Simulation summary

Calculations on KLiPbN2 [#115] with PET-MAD-S 1.6 (machine-learned potential) yield a bulk modulus of 49 GPa.
Calculations on ordered Hg0.5Zn0.5S [#186] with GGA-PBEsol yield a bulk modulus of 67 GPa.
Calculations on α-germanium monotelluride with GGA-PBEsol yield a bulk modulus of 45 GPa. Experimentally, it has a bulk modulus of 36.7 GPa (resonant ultrasound spectroscopy at room temperature).
Calculations on δ-titanium mononitride with PBE+rVV10L yield a bulk modulus of 287 GPa. Experimentally, it has a bulk modulus of 292 GPa.
Calculations on SnTe (tin monotelluride) [#166] (on the lattice of GeTe) with GGA-PBEsol yield a bulk modulus of 92 GPa. In experiments on unstrained SnTe (cubic, Fm-3m), the bulk modulus is 44.7 GPa (single crystal, 150 K, from single-crystal elastic constants).
Calculations on zinc-blende cadmium(II) sulfide with r²SCAN yield a bulk modulus of 61 GPa. Measurements on CdS (P63mc) find a bulk modulus of 59 GPa.
With GGA-PBE, we obtain for cubic calcium tin oxide a bulk modulus of 148 GPa. As measured, CaSnO3 (Pnma) has a bulk modulus of 162.6 GPa (single crystal, single-crystal X-ray diffraction under pressure).
Calculations on WSnS4 [#74] with GGA-PBEsol yield a bulk modulus of 33 GPa.